| Compound | Symmetry | System | Theory | Remark | Result | measured |
|---|---|---|---|---|---|---|
| Mg-Sc-Al compound MgSc₂Al₉ | P4/mmm | Hf substitutional on Sc, 1 in 8 | r²SCAN+SOC | - | substitution energy 0.24 eV | - |
| chalcopyrite cadmium tin phosphide | I4̄2d | Ta substitutional on Sn, 1 in 8 | r2SCAN meta-GGA | - | net spin moment of the cell 1 μB; largest spin moment on one atom 0.514 μB | - |
| VWMoRu | F-43m | neutral Mo-on-W antisite, 32-atom cell | HSE06 hybrid DFT | - | density of states within about 0.4 eV of the Fermi level 0.742 states/eV per atom | - |
| Ti3W3Al2C4 | P3m1 | - | r²SCAN+SOC | - | formation energy -0.47 eV per atom | - |
| Pb₃SnS₂Se₂ | P4/mmm | (110) surface, 6.0 Å film | r2SCAN meta-GGA | - | mean distance to the nearest neighbour 2.687 Å; distance between the film's outermost nuclei 2.971 Å; shortest distance between two atoms 2.654 Å | - |
| ScNi2Ag | P4/mmm | Ti substituting for Sc, 1 in 8 | r2SCAN meta-GGA | - | lattice constant a 3.977 Å; lattice constant c 3.546 Å; mean distance from the doped site to its 12 nearest neighbours 2.657 Å; change in volume per atom -0.605 % | - |
| sodium indium chloride Na₃InCl₆ | R3̄ | neutral vacancy on the Cl sublattice, 30-atom cell | r2SCAN meta-GGA | - | mean outward shift of the defect site's first shell of neighbours 0.096 Å; largest shift of a host atom 0.246 Å | - |
| LiSr₄TaNb₂O₁₂ | I4/mmm | - | vdW-DF-C09 | doubtful: it includes the strain energy of another functional's geometry | energy of mixing from LiSr4Ta3O12 and LiSr4Nb3O12 in the Im-3m structure -0.145 meV/atom | - |
| BaPdP | P-6m2 | - | GGA-PBEsol | - | elastic Debye temperature 242.8 K | - |
| Ta-W compound TaW | Fd3̄m | (311) surface, 3.9 Å film | r²SCAN+rVV10 | - | density of states within about 0.2 eV of the Fermi level 1.133 states/eV per atom | - |
| SiO₂ (silica) | P6₃22 | Be substitutional on Si, 1 in 12 | r2SCAN meta-GGA | doubtful: the cell's symmetry or starting geometry may have kept it from a lower structure | substitution energy 6.69 eV | - |
| GaBNP | P3m1 | (112̄0) surface, 9.5 Å film | GGA-PBEsol | - | electron affinity 3.93 eV | - |
| NbP₂ (niobium diphosphide) | C2/m | (110) surface, 12.0 Å film | r2SCAN meta-GGA | - | work function 5.11 eV | - |
| Zr8ZnO9 | R3 | far pair | r2SCAN meta-GGA | - | lattice constant a 9.141 Å; lattice constant c 19.17 Å; shortest distance between the two Zn atoms 5.278 Å | - |
| Ca-Zn-In compound Ca₅ZnIn₄ | - | thin (110)-oriented layer, about 8 Å thick, with Tl for the outermost In | mBEEF | - | work function 3.49 eV | - |
| CoAl12 | Im-3 | (001) surface, 11.1 Å film | r2SCAN meta-GGA | - | mean distance to the nearest neighbour 2.619 Å; distance between the film's outermost nuclei 10.10 Å; shortest distance between two atoms 2.492 Å | - |
| Y4AgIn | P4/mmm | (110) surface, 7.5 Å film | r2SCAN meta-GGA | - | work function 3.12 eV | - |
| Ca-Mg-Y compound CaMg₆Y₂ | P6/mmm | (112̄0) surface, 13.5 Å film | r²SCAN+rVV10 | - | density of states within about 0.2 eV of the Fermi level 1.023 states/eV per atom | - |
| TaCo6Si6 | P6/mmm | - | r2SCAN meta-GGA | - | formation energy -0.41 eV per atom | - |
| Hf4W2Al5Sn | Cm | close pair | mBEEF | - | density of states within about 0.4 eV of the Fermi level 0.587 states/eV per atom | - |
| Au-Ag-Bi compound AuAg₁₄Bi | Amm2 | - | HSE03 | - | density of states within about 0.4 eV of the Fermi level 0.269 states/eV per atom | - |
| RbSbTe₂ | R3m | - | PET-MAD-S 1.6 (machine-learned potential) | - | bulk modulus 25 GPa | - |
| Mg-Ni compound MgNi₃ | P6₃/mmc | - | GGA-PBEsol | - | volume 11.8 Å³ per atom | - |
| Sr-La compound SrLa₂ | I4/mmm | - | r²SCAN+SOC | - | volume 42.6 Å³ per atom | - |
| Co-Cu compound Co₃Cu | P6̄m2 | - | MS-B86bl | - | density of states within about 0.4 eV of the Fermi level 0.733 states/eV per atom; spin polarisation near the Fermi level -58.39 %; largest spin moment on one atom 1.798 μB | - |
| SnSi3Se8 | C2 | - | r2SCAN meta-GGA | - | formation energy -0.48 eV per atom | - |
| ordered ZrSb₀.₅P₀.₅ | P6₃/mmc | Hf substitutional on Zr, 1 in 16 | PET-OMat-S (machine-learned potential) | - | substitution energy 0.32 eV | - |
| CdInAlSe4 | I-4 | P substituting for Se, 1 in 20 | PET-OMat-S (machine-learned potential) | - | substitution energy 1.78 eV | - |
| CsCl-type VRu | - | Ge substitutional on vanadium, 25% Ge | mBEEF | - | spin polarisation near the Fermi level 71.61 %; net spin moment of the cell 2.764 μB; largest spin moment on one atom 1.151 μB | - |
| CaScNi2Al4 | Amm2 | (010) surface, 4.0 Å film | r2SCAN meta-GGA | - | work function 3.46 eV | - |
| Ti-Ta-V compound TiTa₃V₈ | P3m1 | - | HSE06 hybrid DFT | - | density of states within about 0.4 eV of the Fermi level 0.988 states/eV per atom | - |
| ordered GeS₀.₅Se₀.₅ | P3m1 | Sb substitutional on S (site 1 of 3), 1 in 12 | HSE06 hybrid DFT | - | theoretical widest gap near the Fermi level 0.244 eV; theoretical gap between filled and empty levels 0.000 eV | undoped GeS0.5Se0.5 (alloy, Pnma): band gap = 1.28 eV (optical absorption) |